Simulation summary

compound & symmetry & system & experiment & method & remark & result \\
\hline
trigonal Cd$_{12}$S$_9$Se$_2$Te & P31m & - & - & PET-OMat-S (machine-learned potential) & - & bulk modulus 49 GPa \\
orthorhombic molybdenum digermanide (100) surface & - & 6.3 Å film & - & MACE-MPA-0 (machine-learned potential) & - & surface energy 1.52 J/m² \\
Rh2O3 & R-3c & (0001) surface, 9.2 Å film & - & r²SCAN & doubtful: it includes the strain energy of another functional's geometry & surface energy 1.58 J/m² \\
trigonal Co$_2$Fe (0001) surface & P$\bar{3}$m1 & 12.3 Å film & - & LDA & - & net moment 1.94 μB per atom \\
Sc2O3 & P-3m1 & (0001) surface, 16.6 Å film & - & GGA-PBEsol & - & electron affinity 3.25 eV \\
zinc blende ZnO & - & - & ZnO (P63mc): bulk modulus 144.7 GPa (optical interferometry) & GGA-PBE & - & bulk modulus 130 GPa \\
monoclinic ordered Sn$_{0.5}$Ge$_{0.5}$S$_{0.5}$Te$_{0.5}$ & Cm & - & - & GGA-PBE & - & volume 27.0 Å³ per atom \\
ferroelectric LiTaO3 & R3c & - & volume 10.56 Å³/atom (diffraction) & PET-MAD-S 1.6+D3(BJ) (machine-learned potential) & - & volume 10.3 Å³ per atom \\
orthorhombic CoFe (010) surface & Cmme & 7.9 Å film & - & PW91 & - & net moment 2.18 μB per atom \\
PtSeTe & P3m1 & (11-20) surface, 3.9 Å film & - & GGA-PBEsol & - & mean distance to the nearest neighbour 2.504 Å; distance between the film's outermost nuclei 2.691 Å; shortest distance between two atoms 2.503 Å \\
orthorhombic ordered AlP$_{0.2}$As$_{0.6}$Sb$_{0.2}$ (010) surface & Imm2 & 8.2 Å film & - & GGA-PBEsol & - & theoretical smallest direct gap 1.111 eV \\
hexagonal MoSe$_4$Zr & P$\bar{6}$m2 & neutral oxygen interstitial, 24-atom cell & - & LDA & - & density of states within about 0.4 eV of the Fermi level 0.162 states/eV per atom \\
trigonal NbSSe$_3$W & P3m1 & vanadium-for-tungsten substitution, 1 in 4 & - & PET-OMAD-S (machine-learned potential) & doubtful: it includes the strain energy of another functional's geometry & substitution energy -0.44 eV \\
ZrGa2-type Al$_2$Ti (100) surface & - & 7.9 Å film & - & EAM (force field) & - & surface energy 1.02 J/m² \\
orthorhombic GeO$_6$Si$_2$ & C222 & - & - & GGA-PBE & doubtful & hole mass (harmonic mean over directions) 2.663 m_e \\
H3OF & Pnma & - & volume 8.03 Å³/atom (diffraction) & PBE+D3(BJ) & - & volume 8.3 Å³ per atom \\